TiRu3Al2 (space group Cmmm, No. 65) was studied in r²SCAN, where its density of states within about 0.2 eV of the Fermi level equals 0.648 states/eV per atom.
AsP (space group P21/m, No. 11) was studied in HSE06+D3(BJ), where its calculated band gap equals 0.00 eV. Measurements on P0.5As0.5 (alloy, Cmce) find a band gap of 0.26 eV (absorption edge from polarised infrared reflection).
A neutral V_Nb center (site 3 of 3) in Nb7Pt (space group R-3m, No. 166) (simulation box of 32 atoms) was studied in HSE03, where its density of states within about 0.4 eV of the Fermi level equals 0.765 states/eV per atom.
Within GGA-PBEsol, MgAgCu (space group P4/nmm, No. 129) is found to have a volume of 15.5 Å³/atom.
Within GGA-PBEsol, GaAlNSb (space group Cc, No. 9) is found to have a volume of 17.8 Å³/atom.
Within GGA-PBEsol, a neutral N_i center in La2Ag2SiSn (space group P3m1, No. 156) (simulation box of 24 atoms) is found to have a density of states within about 0.4 eV of the Fermi level of 0.365 states/eV per atom.
Within HSE, GaAlBAs3 (space group Pm, No. 6) is found to have a formation energy of -0.26 eV/atom.
a (11-20)-oriented Na4AgI5 surface (space group R-3m, No. 166) (t_film = 8.9 Å) was studied in HSE, where its electron affinity equals 2.35 eV.
a (11-20)-oriented KIrF6 surface (space group R-3m, No. 166) (t_film = 3.8 Å) was studied in r²SCAN, where its net magnetic moment equals 0.25 μB/atom.
A neutral Ru_Co center in RuRhCo (space group P3m1, No. 156) (27-atom host supercell, chemical potentials taken from the elemental phases) was studied in PET-OMat-S (machine-learned potential), where its formation energy equals -0.01 eV.
a (100)-oriented Mo2Co3Si4 surface (space group Imm2, No. 44) (t_film = 7.7 Å) was studied in r²SCAN, where its density of states within about 0.2 eV of the Fermi level equals 0.383 states/eV per atom.
The (010) surface of Ni5Ge (space group Cmmm) (20.7 Å film) was studied in HSE, where its calculated band gap equals 0.00 eV.
a (100)-oriented V5Al surface (space group Cmmm, No. 65) (t_film = 4.3 Å) was studied in GGA-PBEsol, where its density of states within about 0.2 eV of the Fermi level equals 1.214 states/eV per atom.
A 2D form of HfPtSe3Te (space group Cm, No. 8) (N = 2 layers) was studied in LDA, where its density of states within about 0.2 eV of the Fermi level equals 0.180 states/eV per atom.
Within GGA-PBEsol, a (100)-oriented Sn3Ge2Si surface (space group I-4m2, No. 119) (hydrogen-terminated film, 8.6 Å thick) is found to have an ionization energy of 4.50 eV.
Within r²SCAN, a Ge_Bi center in Ba3BiO (space group Pm-3m, No. 221) (substituted fraction x = 1/8) is found to have a lattice constant a of 5.436 Å, a mean distance from the doped site to its 12 nearest neighbours of 3.774 Å and a change in volume per atom of -0.578 %.